Computed values

1. SiGe2C (#115), +0.5% strain applied along the [100] axis: GFN1-xTB (tight binding) lowest optical-branch frequency at the BZ center (negative for an imaginary mode) 84.18 cm-1
2. delta-tungsten mononitride (#187), (0001) in-plane biaxial strain of -1.5%: PET-OMAD-S (machine-learned potential) volume per atom 9.9 A^3/atom; vs observed: unstrained WN (P-6m2): volume 10.23 Å³/atom (diffraction)
3. Al3PN2 (#36), -4.5% [001] uniaxial strain, lateral dimensions fixed: DFT (PBE) hole conductivity effective mass (directional harmonic mean) 0.963 m₀, elastic strain energy 22.16 meV/atom, uniaxial stress (tension positive) -11.90 GPa
4. HfSn3O8 (#121), at 10 GPa: DFT (r2SCAN) hole conductivity effective mass (directional harmonic mean) 1.495 m₀
5. Al5BN6 (#156): DFT (PBEsol) cell length a 3.036 angstrom, lattice constant c 14.66 angstrom, density 3.261 g cm⁻³, average nearest-neighbour interatomic distance 1.804 angstrom
6. KBiSn2O6 (P4/mmm): DFT (PBEsol) calculated smallest direct gap 2.535 eV
7. Ag2PbHfO4 (#164): DFT (PBEsol) density of electronic states g(E) within roughly 0.2 eV on either side of the Fermi level 0.402 states/eV per atom
8. MgZnO2 (R3m), +2.4% biaxial strain in the (0001) plane: PET-OMAD-S (machine-learned potential) elastic strain energy 9.939 meV/atom, ⟨σ_∥⟩ (tension positive) 5.529 GPa
9. ordered Ba0.5Ca0.5FCl (#99), -1.6% strain applied along the [001] axis: DFT-LDA (remark: without LO-TO splitting) highest Γ-point phonon frequency 323 cm-1
10. B1 barium sulfide, -1% strain applied along the [001] axis: hybrid DFT (HSE06) calculated smallest direct gap 3.256 eV; vs observed: unstrained BaS (NaCl structure, Fm-3m): smallest direct gap 3.94 eV (2 K, at X)
11. ordered Li4Si0.5Ge0.5O4 (#38), +1% strain applied along the [010] axis: hybrid DFT (HSE06) calculated smallest direct gap 6.256 eV
12. YAl5N6 (P2/m): hybrid DFT (HSE06) calculated E_gap 3.14 eV
13. B1 indium nitride: optB88-vdW (remark: without LO-TO splitting) highest Γ-point phonon frequency 238 cm-1; vs observed: InN (F-43m): highest zone-centre phonon 457 cm⁻¹ (film, Raman scattering)
14. altaite (lead telluride): PET-MAD-S 1.6 (machine-learned potential) ΔE_f -0.53 eV/atom; vs observed: formation enthalpy -70.6 kJ/mol (at 298 K)
15. AgNi2In (F-43m): MACE-MPA-0 (machine-learned potential) lowest optical-branch frequency at the BZ center (negative for an imaginary mode) 103.7 cm-1
16. PtPdGa2 (P4/mmm), on the lattice of PtNiGa2: PET-OMat-S (machine-learned potential) lowest optical-branch frequency at the BZ center (negative for an imaginary mode) 70.91 cm-1
17. tantalum diselenide, two-dimensional crystal, with the lattice vectors of TaS2: DFT (PBEsol) average nearest-neighbour interatomic distance 2.570 angstrom, out-of-plane distance between the outermost atoms 3.414 angstrom, ⟨d_NN⟩ (Se site, 3-fold coordination) 2.570 angstrom
18. TiNbAl6 (#12): DFT (r2SCAN) density of electronic states g(E) within roughly 0.2 eV on either side of the Fermi level 0.301 states/eV per atom
19. ordered Ba0.5Sr0.5HfO3 (#125): MACE-MPA-0 (machine-learned potential) highest zone-center phonon frequency of the computed cell 777.6 cm-1, relative energy E_rel (reference: I-42m ordering) -0.386 meV/atom
20. CaGa2As2 (#166): PET-OMAD-S (machine-learned potential) lowest optical-branch frequency at the BZ center (negative for an imaginary mode) 72.86 cm-1
21. Ti6BSi2 (#189), (0001) in-plane biaxial strain of +1.6%: WC density of electronic states g(E) within roughly 0.2 eV on either side of the Fermi level 0.640 states/eV per atom
22. Ba2LaTaO6 (#148): RPBE ΔE_f -2.93 eV/atom
23. LiNbO3-type lithium tantalate, (0001) in-plane biaxial strain of -3%: DFT (PBEsol) volume per atom 10.1 A^3/atom; vs observed: unstrained LiTaO3 (R3c): volume 10.56 Å³/atom (diffraction)
24. Cd3S2Se (#156), (10-10) in-plane biaxial strain of -3%: DFT (PBEsol) calculated smallest direct gap 0.646 eV